Task: estimate the TPSS result for CoPt₄Ni₃ (I4/mmm, tetragonal) (at 4.5 GPa).
Answer: density of states within about 0.2 eV of the Fermi level 1.210 states/eV per atom, spin polarisation near the Fermi level -58.75 % and largest spin moment on one atom 1.918 μB

Q: What does r2SCAN meta-GGA give for a freestanding sheet of ordered BiOCl₀.₅Br₀.₅ (strained -1% along both in-plane axes)?
A: The ionization potential is 7.56 eV.

Q: What does DFT (PBEsol) give for PbSb2O6 (P-31m) (at 7.5 GPa)?
A: The lattice constant a is 5.288 Å, the lattice constant c is 5.084 Å, the density is 7.373 g/cm³ and the mean distance to the nearest neighbour is 2.045 Å.
As measured, PbSb2O6 (P-31m) at ambient pressure has a = 5.295, c = 5.372 Å (single crystal, single-crystal X-ray diffraction).

Task: estimate the DFT (PBEsol) result for Pd₂Au₃AgIn₃ (P6̄2m, hexagonal) (at 5 GPa).
Answer: volume 17.1 Å³ per atom